{"formula": "PtV₂N", "sg": "P6₃/mmc, No. 194", "xc": "r²SCAN", "net magnetic moment μ [μ_B/atom]": 0.00}
{"formula": "Bi₂OCl₂F₂", "sg": "C2/m, No. 12", "xc": "r2SCAN+rVV10", "net magnetic moment μ [μ_B/atom]": 0.00}
{"formula": "SnMnHgSe₄", "sg": "P222, No. 16", "xc": "r²SCAN", "net magnetic moment μ [μ_B/atom]": 0.00}
{"formula": "zircon-type ThGeO₄", "xc": "GGA-PBE", "net magnetic moment μ [μ_B/atom]": 0.00}
{"formula": "MgZn2-type Tc₂Y", "xc": "r²SCAN", "net magnetic moment μ [μ_B/atom]": 0.00}
{"formula": "TlOsO4", "sg": "I41/a", "xc": "r²SCAN", "net magnetic moment μ [μ_B/atom]": 0.00}
{"formula": "V₂O₂F", "sg": "C2/m, No. 12", "xc": "r2SCAN+rVV10", "net magnetic moment μ [μ_B/atom]": 0.00}
{"formula": "AcRu2As2", "sg": "I4/mmm", "xc": "r2SCAN+rVV10", "net magnetic moment μ [μ_B/atom]": 0.00}
{"formula": "Pt₄Pd₂Si₃", "sg": "I-4m2, No. 119", "xc": "GGA-PBE", "net magnetic moment μ [μ_B/atom]": 0.00}
{"formula": "CsLiPt", "sg": "P63/mmc", "xc": "r²SCAN", "net magnetic moment μ [μ_B/atom]": 0.00}
{"formula": "AlAg₃MgLi", "sg": "I4/mmm, No. 139", "xc": "r²SCAN", "net magnetic moment μ [μ_B/atom]": 0.00}
{"formula": "In₄NbS₂", "sg": "P3m1, No. 156", "xc": "r²SCAN", "net magnetic moment μ [μ_B/atom]": 0.00}
{"formula": "PtC2O2I2", "sg": "Cmce", "xc": "r2SCAN+D4", "net magnetic moment μ [μ_B/atom]": 0.00}
{"formula": "FeCsSiO₄", "sg": "F-43m, No. 216", "xc": "r²SCAN", "net magnetic moment μ [μ_B/atom]": 0.00}
{"formula": "Fe2Ni2ZnB4", "sg": "Immm", "xc": "r²SCAN", "net magnetic moment μ [μ_B/atom]": 0.44}
{"formula": "FeMnF₆", "sg": "P2₁/c, No. 14", "xc": "r2SCAN+U", "remark": "the magnetic order is undecided", "net magnetic moment μ [μ_B/atom]": 0.50}
{"formula": "MnThSbN", "sg": "P4/nmm, No. 129", "xc": "r²SCAN", "net magnetic moment μ [μ_B/atom]": 0.00}
{"formula": "Tc₂AcKO₆", "sg": "Fm-3m, No. 225", "xc": "r2SCAN+rVV10", "net magnetic moment μ [μ_B/atom]": 0.00}
{"formula": "KRu(SO4)2", "sg": "R-3", "xc": "r²SCAN", "remark": "the magnetic order is undecided", "net magnetic moment μ [μ_B/atom]": 0.00}
{"formula": "Au₂BaSe₂", "sg": "Pnma, No. 62", "xc": "r2SCAN+rVV10", "net magnetic moment μ [μ_B/atom]": 0.00}
{"formula": "FeNaS₂", "sg": "Cm, No. 8", "xc": "r²SCAN", "net magnetic moment μ [μ_B/atom]": 0.00}
{"formula": "ZrCuKS₃", "sg": "Cmcm, No. 63", "xc": "GGA-PBE", "net magnetic moment μ [μ_B/atom]": 0.00}
{"formula": "(HClO)(Cl2)·H2O", "sg": "Cm", "xc": "rev-vdW-DF2", "net magnetic moment μ [μ_B/atom]": 0.00}
{"formula": "TcVB", "sg": "Cmcm, No. 63", "xc": "r²SCAN", "net magnetic moment μ [μ_B/atom]": 0.00}
{"formula": "Fe2O3", "sg": "Pna21", "observed": "Fe2O3 (Pna21): saturation moment per atom 0.09378 μB (nanostructure, 5 K, SQUID magnetometry)", "xc": "r2SCAN+U+rVV10", "net magnetic moment μ [μ_B/atom]": 0.00}
{"formula": "Ag₄Sc", "sg": "I4/m, No. 87", "xc": "GGA-PBE", "net magnetic moment μ [μ_B/atom]": 0.00}
{"formula": "Rh₆SrAs₄", "sg": "P-6m2, No. 187", "xc": "r²SCAN", "net magnetic moment μ [μ_B/atom]": 0.00}
{"formula": "BeF₂", "sg": "I-43m, No. 217", "xc": "r²SCAN", "net magnetic moment μ [μ_B/atom]": 0.00}
{"formula": "LaTlF₆", "sg": "P1, No. 1", "xc": "r²SCAN", "net magnetic moment μ [μ_B/atom]": 0.00}
{"formula": "V₂LiF₆", "sg": "P4₂/mnm, No. 136", "xc": "r2SCAN+U", "net magnetic moment μ [μ_B/atom]": 0.56}
{"formula": "BiPb₂Ni₃Hf₃", "sg": "Imm2, No. 44", "xc": "r²SCAN", "net magnetic moment μ [μ_B/atom]": 0.00}
{"formula": "CsRu2O5F", "sg": "Imma", "xc": "r²SCAN", "net magnetic moment μ [μ_B/atom]": 0.01}